Computed values

| Crystal | Space group | Functional | Bulk modulus K [GPa] | measured |
|---|---|---|---|---|
| MnReF<sub>6</sub> | R-3 | r²SCAN+rVV10 | 33 | - |
| Ca2Ni2H5 | P4/mmm | DFT-r2SCAN | 89 | - |
| GaZr<sub>6</sub>N<sub>4</sub> | Cmcm | DFT-PBEsol | 199 | - |
| KV4O10 | Cmcm | DFT-r2SCAN | 70 | - |
| CrB-type calcium monosilicide | - | DFT-r2SCAN | 57 | - |
| MnCo<sub>2</sub>Ga<sub>4</sub> | P4/mmm | DFT-r2SCAN | 110 | - |
| Sm<sub>2</sub>In<sub>3</sub>Sn<sub>3</sub> | Pmmm | r²SCAN+rVV10 | 65 | - |
| Ca<sub>4</sub>Zn<sub>3</sub>Si | Pmm2 | DFT-PBEsol | 40 | - |
| LaBi | Fm-3m | r²SCAN+rVV10 | 53 | bulk modulus = 52 GPa (rock salt (B1), powder, high-pressure synchrotron XRD) |
| Li<sub>3</sub>HoP<sub>2</sub> | P-3m1 | DFT-r2SCAN | 67 | - |
| BaNi<sub>3</sub>V<sub>2</sub>O<sub>8</sub>(OH)<sub>2</sub> | R-3m | r²SCAN+U | 102 | - |
| Sr<sub>2</sub>MgAg<sub>2</sub> | P4/mbm | DFT-r2SCAN | 32 | - |
| Ti<sub>6</sub>C<sub>2</sub>O | P4<sub>2</sub>/mnm | DFT-r2SCAN | 196 | - |
| L12 CrPt3 | Pm-3m | DFT-r2SCAN | 237 | - |
| clinoenstatite (magnesium metasilicate) | P2<sub>1</sub>/c | DFT-r2SCAN | 116 | bulk modulus = 111.1 GPa (single crystal, single-crystal X-ray diffraction under pressure) |
| Li<sub>4</sub>Fe<sub>3</sub>Cr<sub>3</sub>Nb<sub>2</sub>O<sub>16</sub> | Cm | r²SCAN+U | 152 | - |
| Hf<sub>8</sub>C<sub>2</sub>O | C2/m | DFT-r2SCAN | 154 | - |
| LaPdIn | P-62m | DFT-r2SCAN | 80 | - |
| Pt<sub>4</sub>Cu<sub>3</sub> | R-3m | r²SCAN+rVV10 | 237 | - |
| Ag2In2TeS3 | C2 | r²SCAN+rVV10 | 55 | - |
| calcium orthogermanate (Ca<sub>2</sub>GeO<sub>4</sub>) | Fd-3m | r²SCAN+rVV10 | 143 | - |
| Hf<sub>2</sub>NbSi<sub>2</sub> | P4/mbm | DFT-r2SCAN | 168 | - |
| Ag2CdSiTe2S2 | C2 | r²SCAN+rVV10 | 49 | - |
| chalcopyrite cadmium tin phosphide | - | DFT-r2SCAN | 65 | - |